formula & symmetry & case & method & result & expt. \\
\hline
ordered GdMg0.5Zn0.5 & Fm-3m & - & PBE & magnetization M 3.75 μ_B/atom & - \\
Sr8Fe2As2S7 & C2/m & - & r²SCAN+rVV10 & formation energy -1.97 eV per atom & - \\
CdCl2-type MnCl2 & - & double counting: following, kelvin: 600 & PBEsol+DMFT at 600 K, paramagnetic & paramagnetic bandgap E_g calculated with DMFT 5.0 eV; largest long-lived local moment along one axis in paramagnetic DMFT 4.9 μB; highest DMFT-calculated instantaneous local moment along the quantization axis 4.88 μB & - \\
Cu2IrO3 & C2/m & compare: mixture & PBEsol against the same mixture & PBEsol energy relative to the mixture of competing phases 122 meV atom⁻¹ & - \\
Ba3Gd4O9 & R32 & - & r²SCAN & magnetization M 0.00 μ_B/atom & - \\
Mg3MnS4 & Pm-3m & double counting: following, kelvin: 600 & PBEsol+DMFT at 600 K & share of the density of states projected onto magnetic ions at the poorer edge of that gap 1 % & - \\
NaBiCo2O6 & R3 & - & HSE06 & calculated energy gap 0.74 eV & - \\
RhVO4 & I41md & - & a fit to the RPA's screening (on r²SCAN's bands) & screening parameter μ 1.44 Å⁻¹ & - \\
Ba2La2Cu2ZnSiO10 & Fmm2 & - & r²SCAN & V/N 13.6 Å^3/atom & - \\
EuPdAs & P63/mmc & - & PBE & formation energy -1.05 eV per atom & - \\
Ba3CoS5 & I4/mcm & - & r²SCAN & largest atomic magnetic moment 2.63 μB; saturation magnetic polarisation J_s 0.00 T; ferromagnetic stabilization energy relative to the lowest competing magnetic order -35 meV per magnetic atom & - \\
AgTcF7 & C2/c & - & r²SCAN+rVV10 & mass per unit volume 3.97 g/cm³; formation energy ΔE_cp relative to the most competing phases 23 meV atom⁻¹; E_coh 3.75 eV per atom & - \\
(PH3Cl2)(ICl) & P-1 & - & r²SCAN+D4 & calculated energy gap 2.17 eV & - \\
KNb4O6 & P4/mmm & - & r²SCAN & mass per unit volume 5.93 g/cm³; formation energy ΔE_cp relative to the most competing phases -12 meV atom⁻¹; E_coh 6.45 eV per atom; Fermi-level density of states 0.26 per eV per atom & - \\
CsTiBr4 & Cmcm & - & r²SCAN+rVV10 & formation energy -1.60 eV per atom & - \\
Cu2GeSe3 & Cc & non-spin-polarized & r²SCAN & formation energy -0.29 eV per atom & Cu2GeSe3 (Cc): formation enthalpy -0.3004 eV/atom (powder, 298 K, EMF with a solid Cu+ electrolyte) \\
Ba2VO4 & P21/c & - & r²SCAN+U & mass per unit volume 5.33 g/cm³; formation energy ΔE_cp relative to the most competing phases -8 meV atom⁻¹ & - \\
Cu3O4 & Fd-3m & - & PBE & largest atomic magnetic moment 0.63 μB; saturation magnetic polarisation J_s 0.00 T; Fermi-level spin polarization magnitude 0.0 %; ferromagnetic stabilization energy relative to the lowest competing magnetic order -21 meV per magnetic atom & - \\
Tl2CO3·H2O & C2 & - & r²SCAN & V/N 14.3 Å^3/atom & - \\
CsCd4P3 & P4/mmm & - & HSEsol & magnetization M 0.00 μ_B/atom & - \\
Ti3SeBr7 & P3m1 & - & r²SCAN+rVV10 & formation energy -1.45 eV per atom & - \\
Rb2MnPdBr6 & P4/mbm & - & r²SCAN+U+rVV10 & V/N 28.8 Å^3/atom & - \\
Li2HfN2 & P-3m1 & - & r²SCAN & shear modulus μ 128.6 GPa; modulus of elasticity in tension 298 GPa & - \\
Ti3N & P6_322 & - & isotropic Eliashberg theory in PBEsol & isotropic Eliashberg T_c 0.0 K & - \\